Computed values

r2SCAN+rVV10 run on W2CrSe4Te2 in P3m1, at 8 GPa finished: volume strain ε_V = -11.82 %
r2SCAN+rVV10 run on tetragonal Ti3Cu2Al in P4/mmm finished: mean atomic volume = 14.6 Å³ per atom
DFT-PBEsol run on La2PdAl in P4/mmm (remark: without LO-TO splitting) finished: top zone-centre optical mode = 259 1/cm
vdW-DF3-opt1 run on trigonal Sc3Ni2Cu in P-3m1, -2.4% biaxial (0001) strain at constant perpendicular cell length finished: DOS near E_F (about ±0.4 eV) = 0.704 states/eV per atom
DFT-PBEsol run on pyrite-type GeN2 in Pa-3, +1% biaxial (001) strain at constant perpendicular cell length finished: m_e* = 0.50 m₀
MACE-MPA-0 (machine-learned potential) run on trigonal Ag2PdAl3 in P3m1 finished: softest optical mode frequency at q = 0 (negative if unstable) = 35.24 1/cm
DFT-PBEsol run on monoclinic Pb3Te4 in C2/m finished: ΔH_f = -0.24 eV atom⁻¹
HISS run on CoGe2 in Cmce finished: calculated E_gap = 0.00 eV; vs observed: CoGe2 (phase not stated): band gap = 0 eV (metallic, no gap)
M08-HX run on monoclinic Cd4Hg2SeTe5 in Cm finished: calculated E_gap = 3.11 eV
WC run on Ni3In2 in P-3m1 finished: calculated E_gap = 0.00 eV
r2SCAN+rVV10+SOC run on triclinic C5H10N2NiO8 in P-1 finished: magnetization M = 0.08 μ_B/atom
SOGGA run on rock-salt YN, biaxially strained by +0.8% in the (110) plane finished: mean atomic volume = 14.4 Å³ per atom; vs observed: unstrained YN (Fm-3m): volume = 14.65 Å³/atom (diffraction)